Q: What does GFN1-xTB (tight binding) give for monoclinic S1 Se1 Zr1 in C2/m, No. 12 (+0.75% uniaxial deformation along [010]) (remark: doubtful: it relaxed to a cell whose proportions differ from the given one's by over 8%)?
A: The volume is 23.2 Å³ per atom.

Q: What does SevenNet-l3i5 (machine-learned potential) give for rhombohedral C1 Na6 Se1 in R-3m, No. 166 (remark: doubtful: it relaxed to a cell whose proportions differ from the given one's by over 8%)?
A: The volume is 28.6 Å³ per atom.

Q: What does PBE+U give for cubic Cs2 F6 Fe1 In1 in Fm-3m, No. 225?
A: The volume is 20.2 Å³ per atom.

Task: estimate the PET-MAD-S 1.6 (machine-learned potential) result for orthorhombic Ge1 O6 Si2 in C222, No. 21 (under 6 GPa).
Answer: volume 13.8 Å³ per atom

Task: estimate the PET-OMat-S (machine-learned potential) result for InBNP in P3m1 (at 12 GPa).
Answer: volume 13.0 Å³ per atom

Q: What does PET-OMat-S (machine-learned potential) give for tetragonal C1 N1 Nb1 Zr1 in P4/mmm, No. 123 (biaxial ε∥ = -0.5%, (001) plane)?
A: The volume is 11.8 Å³ per atom.

Q: What does DFT-LDA give for W2Sn3S5Se5 in P3m1?
A: The volume is 21.2 Å³ per atom.

Task: estimate the DFT (PBEsol) result for tetragonal As1 Cu1 Si1 Zr1 in P4/nmm, No. 129 (biaxial ε∥ = +1%, (001) plane).
Answer: volume 15.9 Å³ per atom

Task: estimate the DFT (PBEsol) result for trigonal ordered Mg0.5Zn0.5O in P3m1, No. 156.
Answer: volume 11.9 Å³ per atom

Q: What does r2SCAN meta-GGA give for simple cubic Si (under 2.5 GPa)?
A: The volume is 15.8 Å³ per atom.
Measurements on Si (Fd-3m) at ambient pressure find a volume of 20.02 Å³/atom (diffraction).

Q: What does EAM (force field) give for rhombohedral Al5 Cu1 in R-3c, No. 167?
A: The volume is 16.0 Å³ per atom.

Task: estimate the PET-MAD-S 1.6 (machine-learned potential) result for orthorhombic Ge2 Ti1 W1 in Pmm2, No. 25 (-2.25% uniaxial deformation along [001]).
Answer: volume 15.6 Å³ per atom

Task: estimate the DFT-LDA result for monoclinic ordered MgS0.25Se0.25Te0.5 in Pm, No. 6.
Answer: volume 28.2 Å³ per atom

Q: What does DFT (PBEsol) give for rhombohedral LaGaO3 (biaxial ε∥ = +0.75%, (0001) plane)?
A: The volume is 11.8 Å³ per atom.
Experimentally, unstrained LaGaO3 (R-3c) has a volume of 11.91 Å³/atom (diffraction).

Q: What does PET-OMat-S+D3(BJ) (machine-learned potential) give for rhombohedral Ga1 In1 O4 Zn1 in R3m, No. 160 (biaxial ε∥ = +0.8%, (0001) plane)?
A: The volume is 12.1 Å³ per atom.

Task: estimate the PET-OMat-S (machine-learned potential) result for monoclinic ordered PtNiSi0.5Ge1.5 in Pm, No. 6 (+1.2% uniaxial deformation along [010]).
Answer: volume 15.1 Å³ per atom

Task: estimate the rev-vdW-DF2 result for hexagonal Mo1 Nb1 Se2 Te2 in P-6m2, No. 187 (biaxial ε∥ = +2%, (0001) plane).
Answer: volume 24.1 Å³ per atom

Q: What does DFT (PBEsol) give for monoclinic ordered NiSi0.25Ge0.75 in Pm, No. 6 (biaxial ε∥ = -0.8%, (100) plane)?
A: The volume is 12.7 Å³ per atom.

Task: estimate the PET-MAD-S 1.6+D3(BJ) (machine-learned potential) result for monoclinic ordered In0.4Ga0.6N in C2, No. 5 (-3% uniaxial deformation along [010]).
Answer: volume 12.7 Å³ per atom

Q: What does DFT (PBEsol) give for tetragonal Ge1 Sn5 in I-4m2, No. 119 (under 1 GPa)?
A: The volume is 32.1 Å³ per atom.

Task: estimate the DFT (PBEsol) result for tetragonal ordered Sn0.2Si0.3Ge0.5 in I-4m2, No. 119 (biaxial ε∥ = -1.5%, (100) plane).
Answer: volume 23.5 Å³ per atom

Task: estimate the r2SCAN meta-GGA result for rhombohedral ordered Al0.5In1.5O3 in R-3, No. 148.
Answer: volume 11.7 Å³ per atom

Q: What does MACE-MPA-0 (machine-learned potential) give for rhombohedral Fe1 Li1 O2 in R-3m, No. 166?
A: The volume is 9.8 Å³ per atom.

Q: What does PET-MAD-S 1.6 (machine-learned potential) give for hexagonal Al1 C1 Ta1 Ti1 in P63mc, No. 186?
A: The volume is 13.9 Å³ per atom.

Q: What does SevenNet-l3i5 (machine-learned potential) give for trigonal Co5 Fe1 in P-3m1, No. 164?
A: The volume is 10.6 Å³ per atom.

Task: estimate the revPBE+D3 result for zinc-blende CdS in F-43m.
Answer: volume 24.6 Å³ per atom
As measured, it has a volume of 24.81 Å³/atom (diffraction).

Q: What does DFT (PBEsol) give for trigonal ordered In0.5Ga0.5Sb in P3m1, No. 156?
A: The volume is 31.6 Å³ per atom.

Q: What does DFT (PBE) give for ScRuGe2 in Fm-3m?
A: The volume is 16.1 Å³ per atom.

Task: estimate the DFT-LDA result for β-Cu2HgI4 in I-42m (-2.4% biaxial strain in the (100) plane).
Answer: volume 28.7 Å³ per atom
In the lab, unstrained Cu2HgI4 (I-42m) shows a volume of 32.45 Å³/atom (diffraction).

Q: What does PBE+D4 give for monoclinic Bi3 Li2 Na1 S6 in C2/m, No. 12 (biaxial ε∥ = +3%, (010) plane)?
A: The volume is 22.9 Å³ per atom.

Q: What does DFT-LDA give for monoclinic O5 Sb1 Ta1 in Pm, No. 6 (biaxial ε∥ = -1.6%, (100) plane)?
A: The volume is 13.3 Å³ per atom.

Task: estimate the DFT (PBE) result for orthorhombic ordered Li4Si0.5Ge0.5O4 in Amm2, No. 38 (+0.5% uniaxial deformation along [010]).
Answer: volume 9.6 Å³ per atom